First-principles data

DFT-PBE gives cubic K2TeCl6 (space group No. 225) (under 2 GPa pressure) a volume of 27.6 Å^3/atom. Experimentally, K2TeCl6 (Fm-3m) at ambient pressure has a volume of 28.96 Å³/atom (diffraction).
PET-OMAD-S+D3(BJ) (machine-learned potential) gives Al4Se3S (space group P3m1) (-1.5% biaxial strain in the (0001) plane, other dimensions held) a wavenumber of the lowest-lying optical phonon at the Brillouin zone centre (negative if imaginary) of 32.73 cm⁻¹.
DFT-PBEsol gives ZrFeH2 (space group Cmmm) (on the lattice of TiFeH2) a density of states N(E) averaged over approximately E_F ± 0.4 eV of 0.533 states/eV per atom and a maximum spin magnetic moment on a single atom of 0.696 μ_B.
DFT-PBE gives intermetallic Ag5CuSn2 (space group No. 25) (shear strain of +6.75% between the [010] and [100] directions) a density of states N(E) averaged over approximately E_F ± 0.2 eV of 0.291 states/eV per atom, a total energy per atom referenced to zero strain of 7.221 meV per atom and a τ of 1.758 GPa.
DFT-PBE gives Y2TaPO8 (space group Cm) a calculated smallest direct gap of 3.333 eV.
DFT-PBE gives intermetallic Y12Cr6In (space group No. 148) a maximum spin magnetic moment on a single atom of 2.550 μ_B.
DFT-PBEsol gives zirconium tantalum titanium silicide (ZrTaTi2Si4) (space group No. 65) ((001) biaxial strain, ε = -1.5%) a maximum first-shell bond length around tantalum of 2.848 Å and an out-of-plane strain normal to (001) of 1.770 %.
PET-OMat-S (machine-learned potential) predicts that iridium tungsten oxide (IrWO5) (space group No. 38) has a volume of 13.6 Å^3/atom.
PBE+D3 predicts that CdZn3S4 (space group P-43m) has a volume of 20.8 Å^3/atom.
DFT-HSE06 predicts that Ga3P2As (space group No. 44) (remark: doubtful: the step to a band edge, which was taken from another method's bands, may not hold here) has a calculated E_g of 2.27 eV.
DFT-PBEsol predicts that PbSiGe2 (space group No. 156) (constrained to the SnSiGe2 lattice) has a density of states N(E) averaged over approximately E_F ± 0.2 eV of 0.146 states/eV per atom.
DFT (LDA) gives Ti4CN (space group No. 119) (uniaxial strain ε = -2% along [100]) a volume of 12.2 Å^3/atom.
PET-OMat-S (machine-learned potential) predicts that Cd2ScAsO6 (space group No. 123) has a wavenumber of the lowest-lying optical phonon at the Brillouin zone centre (negative if imaginary) of -267.1 cm⁻¹.
DFT (LDA) gives intermetallic Cu4CoNiSn2 (space group No. 38) (+2.4% strain along the [001] axis, no transverse cell relaxation) a density of states N(E) averaged over approximately E_F ± 0.2 eV of 0.584 states/eV per atom, a total energy per atom referenced to zero strain of 5.039 meV per atom and a stress along the uniaxial loading direction (positive for tension) of 4.862 GPa.
DFT-r2SCAN predicts that Zn3Cd3S5Te (space group No. 156) has a CBM effective mass of 0.16 mₑ.
rev-vdW-DF2 predicts that molybdenum oxide (MoO3) (space group No. 63) has a lattice constant a of 3.768 Å, a c of 3.748 Å, a ρ of 4.697 g/cm³, an avg. NN distance r_NN of 1.802 Å, a minimum distance from O to its nearest neighbors of 1.679 Å and a maximum first-shell bond length around oxygen of 1.943 Å. Experimentally, MoO3 (molybdite, Pnma) has a density of 4.72 g/cm³.
DFT-PBE gives GaAlNP (space group P3m1) (+3% shear strain between [11-20] and [1-100]) a total energy per atom referenced to zero strain of 2.403 meV per atom and a τ of 1.798 GPa.
MACE-MPA-0 (machine-learned potential) predicts that cadmium zinc tin oxide (CdZnSn2O6) (space group No. 146) (50% unlike-species pairs, R3 ordering) has a relative energy vs. the R3 ordering with 46% heteroatomic pairs of 54.73 meV per atom.
PET-OMAD-S (machine-learned potential) predicts that intermetallic Lu2ScZn9 (space group No. 164) has a C44 of 31.42 GPa, a Hill-averaged Poisson ratio of 0.310, a speed of sound (longitudinal, polycrystalline) of 3.922 km/s, an aggregate shear-wave velocity V_S of 2.060 km/s and a Θ_D (elastic) of 266.0 K.
MACE-MPA-0 (machine-learned potential) predicts that β-Li3AsO4 has a volume of 11.1 Å^3/atom.
TASK gives defect chalcopyrite Al2CdS4 (remark: doubtful) an orientationally averaged effective hole mass (harmonic average) of 1.990 mₑ.
DFT-PBE predicts that ordered W0.5Mo0.5N (space group No. 156) (uniaxial strain ε = +0.75% along [0001]) has a density of states N(E) averaged over approximately E_F ± 0.2 eV of 0.674 states/eV per atom, a total energy per atom referenced to zero strain of 0.850 meV per atom and a stress along the uniaxial loading direction (positive for tension) of 3.195 GPa.
rev-vdW-DF2 predicts that FeMnP2S6 (space group No. 5) (uniaxial strain ε = +2.25% along [010]) has a maximum first-shell bond length around sulfur of 2.061 Å and a mean lateral strain ε_lat of -0.456 %.
DFT (LDA) predicts that Cs2LiSbBr6 (space group Amm2) has a CBM effective mass of 0.14 mₑ.